First-principles data

zinc-blende BP (F-43m) by r2SCAN+rVV10 => bulk modulus 171 GPa [measured: bulk modulus 172 GPa]
Ag deposited on Pd(100) at 300 K and 1 ML/s by VASP (PBE) => diffusion barrier on the terrace 0.474 eV, downward interlayer diffusion barrier 0.469 eV, log₁₀ of the surface density of islands in 1/cm² 12.80, share of the seed surface remaining bare after 1 ML of growth 19.4 %, proportion of atoms substituted into the seed layer by exchange 0.0 %
Ac2PtAs (P4/mmm, #123) by r²SCAN => atomic volume 32 A^3/atom
Cs2CaBr4 (I4/mmm) by r2SCAN+rVV10 => STH binding energy 0.92 eV, single-particle level of the hole polaron measured from the VBM 2.49 eV, hole polaron hopping barrier 0.19 eV
TaO(AsO4) (Pnma, #62) by r²SCAN => electronic part of the relative permittivity at the r²SCAN level 3.54
Si: the Si(001) surface with 1 B, 1 P, 1 Si and 1 H added, structure fe3f67 by our DFT code (PBEsol) => energy change from the start -0.56 eV
RhPdAl2 (Fm-3m, #225) by r²SCAN => total magnetic moment per atom 0.0 μB per atom
Y2MgTe4 (R-3m, #166) by r2SCAN+rVV10 => volumetric mass density 5.20 g/cm3, crystal binding energy relative to isolated atoms 4.35 eV/atom
2.1% tensile-strained H/Si2Ge1/H slab with a hole sheet density of 25×10¹² cm⁻² by VASP (PBE, rigid bands) => Stark shift of Eg -96 meV
Si grown at 900 °C and doped with B to 10^19.8 cm⁻³ by VASP (PBEsol) => log10 of the free hole concentration p in cm⁻³ 19.80, supersaturation Δμ 0.0290 eV
Li3AlP2 (Cmce, #64), interstitial H atom by r2SCAN, against HSE06's band edges => donor level below the CBM 0.72 eV, EA − EV 1.47 eV, ionisation energy of the defect's deepest level with respect to the closer band edge 0.72 eV
fourfold-coordinated vacancy adjacent to Ta and Sr in HfO2 at Δμ(O) = −1.8 eV by VASP (PBEsol, Makov-Payne) => first-electron thermal trap depth below the CBM 1.23 eV, E_opt of the first trapped electron 2.41 eV, correlation energy U of the defect center 0.272 eV
WB3 (P-3m1) by r²SCAN => atomic volume 9 A^3/atom
CaNd2Pd2 (C2/m, #12) by r²SCAN => volumetric mass density 6.73 g/cm3, DOS at EF 0.604 per eV per atom
SrCu2O2 (I41/amd, #141) by HSE => computed lowest direct bandgap 3.19 eV [measured: band gap 3.3 eV]
Th2BiSb3 (P-4m2, #115), (001)-oriented surface by r2SCAN+rVV10 => surface energy 0.8 J m-2
NdNiSb (P63/mmc, #194) by r²SCAN => atomic volume 23 A^3/atom
Pd2P (P-62m), (21-31) surface by r²SCAN => surface energy 0.8 J m-2
PaC (P63/mmc, #194) by r2SCAN+rVV10 => formation enthalpy -0.2 eV/atom
ThZnAsN (R-3m, #166) by HSE06+D3 => atomic volume 19 A^3/atom
Ba2Ag2O3 (C2/m, #12) by r²SCAN => total magnetic moment per atom 0.0 μB per atom
Ca3BN3 (P4/mmm, #123) by r²SCAN => formation enthalpy -1.3 eV/atom
BaUO4 (I41/a, #88), (001)-oriented surface by r2SCAN+rVV10 (remark: perhaps lowered by a distortion) => surface energy 0.4 J m-2
Ba2IrPtGa2 (P4mm) by r2SCAN+rVV10 => formation enthalpy -0.6 eV/atom
RbAuS (Cmcm, #63) by r2SCAN+rVV10 => atomic volume 29 A^3/atom [measured: volume 29.63 Å³/atom (diffraction)]
NV⁻ center in diamond under (+2, +2, −2)% strain by r2SCAN hyperfine tensor with core polarisation => isotropic hyperfine coupling of ¹³C at C1 135 MHz
HfGeO4 (I41/a) by r²SCAN => modulus of rigidity (G) 104 GPa, Young's modulus E 273 GPa
H/Si6/CH3 under 2.5% compressive strain with an electron density of 1.2×10¹³ cm⁻² by Quantum ESPRESSO (PBE, charged gate) => Stark shift of Eg -99 meV, voltage on the gate 1.74 V, CET 1.77 nm
BaCu4Al (Cmmm, #65), (100)-oriented surface by r²SCAN => work function 3.3 eV
CsInS2 (C2/c, #15) by r2SCAN+rVV10 => formation enthalpy -1.1 eV/atom
zinc-doped GaAs with a dopant concentration of 10^20.7 cm⁻³, annealed at 500 °C after growth at 1000 °C, an anion share of 0.83 and a hydrogen partial pressure of 10^−2 bar by HSE (33% exact exchange) defect energies in mass action => log10 of the free hole concentration p in cm⁻³ 20.49, log10 dopant solubility [cm^-3] 20.16, supersaturation Δμ 0.265 eV
Lu2Be2SiO7 (P-421m, #113), ion: Cu, by: interstitial, directions: 1 by r2SCAN (on a learned potential's structures, which DFT didn't relax again where its forces were small, with any size correction from that potential's own relaxations) => Em(Cu_i) 1.11 eV